Computed values

hydrogen bromide phase III, at 1 GPa by r2SCAN+D4 -> volume 20.0 Å³ per atom; vs experiment: HBr (Cmc21) at ambient pressure: volume = 23.36 Å³/atom (diffraction)
Zn2C (P-3m1) by DFT (PBEsol) (remark: without LO-TO splitting) -> highest zone-center phonon 444 cm⁻¹